Simulation summary

[AM05] Zr₅Tl in Amm2, No. 38 (remark: doubtful: it includes the strain energy of another functional's geometry): relative energy vs. the Cmmm polymorph = 61.27 meV/atom
[DFT-PBEsol] IrNi4CuAl4 in Cm: shortest Cu nearest-neighbour distance = 2.478 angstrom, longest Cu bond length in the first coordination shell = 2.660 angstrom
[DFT-r2SCAN] Li₂TaBiO₆ in R3, No. 146, under +4.5% shear between [0001] and [112̄0]: computed band gap = 1.94 eV
[DFT (LDA)] ordered Sn₀.₂₅Ge₀.₅Si₀.₂₅O₂ in Cmmm, No. 65, +0.8% axial strain in the [010] direction: directionally averaged hole effective mass (harmonic mean) = 1.393 mₑ
[BEEF-vdW] Ag₃AuHg₂O₈ in P1̄, No. 2, uniaxial [100] strain of +2%, laterally clamped: computed band gap = 0.79 eV
[LDA (VWN)] PuZn₂ in Fd3̄m, No. 227: computed band gap = 0.00 eV
[DFT-HSE06] Y2InC in P63/mmc: computed band gap = 0.00 eV
[MACE-MPA-0 (machine-learned potential)] CaCoF5 in C2/m, -3% biaxial strain in the (001) plane, other dimensions held (remark: doubtful): strain-induced change in total energy = 15.44 meV/atom, average in-plane stress (σxx + σyy)/2 (tensile > 0) = -5.650 GPa
[DFT (LDA)] Cr3Si-type Nb₃Rh: mean atomic volume = 16.3 A^3/atom [experiment: volume 16.73 Å³/atom (diffraction)]
[DFT-PBEsol] SrCuO₂ in Cmcm, No. 63 (remark: doubtful): formation energy from the elements = -1.67 eV per atom
[rVV10] C₃₄H₂₄Te₂ in C2/c, No. 15: mean atomic volume = 10.2 A^3/atom
[PBEsol+U] Ba₃HfMn₂O₉ in P3̄m1, No. 164: largest single-site spin moment (m_max) = 2.854 μ_B
[DFT-HSE06] CoIr₃ in I4/mmm, No. 139 (remark: doubtful: it includes the strain energy of another functional's geometry): formation energy from the elements = -0.06 eV per atom
[DFT-r2SCAN] ordered Hf₀.₈Zr₀.₂Mn in P4/mmm, No. 123 (remark: doubtful): near-Fermi-level density of states (DOS, window half-width ≈ 0.2 eV) = 1.461 states/eV per atom, spin polarisation near the Fermi level = -55.14 %
[DFT-HSE06] Ga₄AlInN₆ in R3, No. 146, -1% equibiaxial strain in (112̄0): computed lowest direct band-gap energy E_dir = 3.089 eV, strain-induced change in total energy = 2.907 meV/atom, average in-plane stress (σxx + σyy)/2 (tensile > 0) = -3.797 GPa
[MACE-MPA-0+D3(BJ) (machine-learned potential)] HfZr₂Pt₄Bi₄ in Fmm2, No. 42: mean atomic volume = 24.4 A^3/atom
[rVV10] C14H8Se2 in P21/c, on the lattice of C14H8S2: directionally averaged hole effective mass (harmonic mean) = 1.856 mₑ, Voigt–Reuss–Hill shear modulus = 7.68 GPa, Young's modulus (Voigt–Reuss–Hill average) = 20.51 GPa, polycrystalline Poisson's ratio ν (Hill average) = 0.335
[DFT-HSE06] PdRu₈ in I4/mmm, No. 139: mean atomic volume = 13.4 A^3/atom
[DFT-r2SCAN] Sn₃Si₄C₃ in R3m, No. 160: unit-cell edge length a = 3.661 angstrom, c = 46.38 angstrom, mass per unit volume = 4.669 g/cm^3, average distance from each atom to its closest neighbor = 2.061 angstrom
[DFT-PBEsol] MgLaYO₄ in Aem2, No. 39: computed band gap = 3.84 eV
[DFT-r2SCAN] ordered Ta₂.₅Nb₁.₅N₃ in C2/m, No. 12: formation energy from the elements = -1.08 eV per atom
[r2SCAN+rVV10] ScBN₂ in Aem2, No. 39: mass per unit volume = 3.573 g/cm^3, average distance from each atom to its closest neighbor = 1.601 angstrom, unit-cell edge length a = 6.635 angstrom, b = 5.028 angstrom, c = 4.669 angstrom, average nearest-neighbor distance at the 3-coordinate Sc site = 2.136 angstrom
[DFT (LDA)] C12H10CuN12 in P-1 (remark: doubtful: it includes the strain energy of another functional's geometry): formation energy from the elements = -0.07 eV per atom
[OFR2] InGa3Al4N2P6 in Cm, +3.6% shear strain between [100] and [010]: computed band gap = 0.00 eV
[DFT-r2SCAN] aluminium telluride (Al₂Te₃) in I4₁md, No. 109: directionally averaged hole effective mass (harmonic mean) = 0.454 mₑ, Voigt–Reuss–Hill shear modulus = 13.12 GPa, Young's modulus (Voigt–Reuss–Hill average) = 32.50 GPa, elastic constant C11 = 54.17 GPa, elastic constant C12 = 10.94 GPa
[DFT-r2SCAN] ordered Hg₀.₄Mg₀.₆S₀.₈Se₀.₂ in R3m, No. 160, under +4.5% shear between [112̄0] and [0001]: computed band gap = 0.92 eV
[DFT-PBEsol] Zn₄NiAuGa₂ in P4/mmm, No. 123: near-Fermi-level density of states (DOS, window half-width ≈ 0.2 eV) = 0.356 states/eV per atom
[DFT-r2SCAN] Pd₈Zn₂Pb in C2/m, No. 12: mass per unit volume = 11.65 g/cm^3, average distance from each atom to its closest neighbor = 2.630 angstrom, unit-cell edge length a = 13.94 angstrom, b = 4.069 angstrom, c = 6.245 angstrom, conventional unit-cell parameter β = 106.8 degrees
[DFT-r2SCAN] LiCrTe2 in R-3m: formation energy from the elements = -0.58 eV per atom
[DFT-HSE06] ordered CuAl₀.₅In₀.₅O₂ in R3̄m, No. 166, constrained to the Cu₂InGaO₄ lattice: average distance from each atom to its closest neighbor = 1.919 angstrom, average nearest-neighbor distance at the 6-coordinate Al site = 2.025 angstrom
[DFT-PBEsol] Fe₂AlGe in Fmm2, No. 42, spin polarisation off: unit-cell edge length a = 5.675 angstrom, b = 11.35 angstrom, c = 11.32 angstrom, mass per unit volume = 7.702 g/cm^3, average distance from each atom to its closest neighbor = 2.426 angstrom
[vdW-DF] Au₇Al in I4/mmm, No. 139 (remark: doubtful: it includes the strain energy of another functional's geometry): formation energy from the elements = -0.03 eV per atom